Calculated properties

1. Pb3Ge2S5 (R-3m): PET-OMat-S (machine-learned potential) ΔE_f -0.39 eV per atom
2. cubic strontium titanate, -1% biaxial strain in the (111) plane: HSE06 calculated bandgap energy 3.19 eV; vs experiment: unstrained SrTiO3 (perovskite, Pm-3m): band gap = 3.25 eV (ellipsometry)
3. L12 AuCu3 (Pm-3m, #221): PBEsol unit-cell parameter a 3.731 Å, crystallographic density D_x 12.39 g cm⁻³, mean nearest-neighbour distance 2.638 Å, smallest first-neighbour distance of copper 2.638 Å, maximum first-shell Cu–neighbour separation r_max 2.638 Å; vs experiment: a = 3.76 Å (Cu3Au type (L1_2))
4. CaSnHf2O6 (Amm2, #38): PBE V/N 13.8 Å^3/atom
5. Al6PAs2Sb3 (Pm, #6): PET-MAD-S 1.6 (machine-learned potential) VRH shear modulus G 33.15 GPa, aggregate Young's modulus Y (VRH) 83.89 GPa
6. manganese disulfide (Fd-3m, #227): LDA density of states within about 0.4 eV of the Fermi energy 0.399 states/eV per atom, spin polarization near E_F -7.35 %, maximum local spin moment 2.943 μB; vs experiment: MnS2 (pyrite, Pa-3): ordered moment = 5 μB (for Mn)
7. ordered Sn0.25Ge0.25Si0.5O2 (C2, #5), +0.8% uniaxial strain along [100]: PBEsol hole effective mass m_h* harmonically averaged over directions 3.393 m₀, ΔE vs. the undeformed cell -0.012 meV per atom, uniaxial tensile stress (negative in compression) 0.223 GPa
8. PdNiP (P-62m, #189): LDA density of states within about 0.2 eV of the Fermi energy 0.628 states/eV per atom